First-principles data

MgSc2GeO6 (R3), using the MgSc2SnO6 cell parameters / r²SCAN (remark: without LO-TO splitting) / highest zone-center phonon: 610 cm⁻¹
CoNi3Cu2Sn2 (Fmmm), at 1.5 GPa / PBEsol (remark: without LO-TO splitting) / highest zone-center phonon: 275 cm⁻¹
PtAu2Cu9 (P-3m1) / PBEsol (remark: without LO-TO splitting) / highest zone-center phonon: 233 cm⁻¹
Ti2Co (I4/mmm), at 2 GPa / HSE06 (remark: without LO-TO splitting) / highest zone-center phonon: 344 cm⁻¹
LaZnSi3 (I-4m2) / MACE-MPA-0 (machine-learned potential) (remark: without LO-TO splitting) / highest zone-center phonon: 279 cm⁻¹
HfSnPtSe6 (R3) / PET-OMat-S+D3(BJ) (machine-learned potential) (remark: without LO-TO splitting) / highest zone-center phonon: 224 cm⁻¹
ZnSb2 (I4_122) / PET-OMat-S (machine-learned potential) (remark: without LO-TO splitting) / highest zone-center phonon: 153 cm⁻¹
Hg2STe (P3m1) / r²SCAN (remark: without LO-TO splitting) / highest zone-center phonon: 234 cm⁻¹
Li2BiSbO4 (P2/m) / PBEsol (remark: without LO-TO splitting) / highest zone-center phonon: 433 cm⁻¹
CdTe, under uniaxial strain of +1.6% in the [110] direction, other dimensions fixed / bond-order (force field) (remark: without LO-TO splitting) / highest zone-center phonon: 181 cm⁻¹; vs observed: unstrained CdTe (F-43m): highest zone-centre phonon = 141 cm⁻¹ (Raman scattering)
Y2NiAg (Amm2) / HSE06 (remark: without LO-TO splitting) / highest zone-center phonon: 190 cm⁻¹
HfTiAu2 (P4mm), at 10 GPa / r²SCAN (remark: without LO-TO splitting) / highest zone-center phonon: 277 cm⁻¹
KTlH2I4 (I422) / PET-MAD-S 1.6 (machine-learned potential) (remark: without LO-TO splitting) / highest zone-center phonon: 824 cm⁻¹
L12 FePd3 / rev-vdW-DF2 (remark: without LO-TO splitting) / highest zone-center phonon: 218 cm⁻¹
CdAs2PbO6 (R3) / r²SCAN (remark: without LO-TO splitting) / highest zone-center phonon: 769 cm⁻¹
Ba2AlNbO6 (Fm-3m) / PBEsol (remark: without LO-TO splitting) / highest zone-center phonon: 760 cm⁻¹